brownmillerite In₂O₅Sr₂
functional: SevenNet-l3i5 (machine-learned potential)
volume: 16.2 Å³ per atom
experiment: volume = 15.46 Å³/atom (diffraction)

Cl₆KNaTh (Cm)
functional: MACE-MPA-0 (machine-learned potential)
volume: 38.8 Å³ per atom

N₂NbTi (P4/mmm)
functional: mBEEF
volume: 10.0 Å³ per atom

PbSnS3 (Cmcm)
functional: r2SCAN+SOC
volume: 23.8 Å³ per atom

Ru₂SnZr (Fm-3m)
functional: PET-OMat-S (machine-learned potential)
volume: 16.9 Å³ per atom

AlCoPtTi (F-43m)
functional: r²SCAN
volume: 14.0 Å³ per atom

As₂BeGeNa₂ (P3m1)
functional: HSE
volume: 21.5 Å³ per atom

CoMgMnPt (P-42m), -1% (100) biaxial strain
functional: GGA-PBEsol
volume: 13.3 Å³ per atom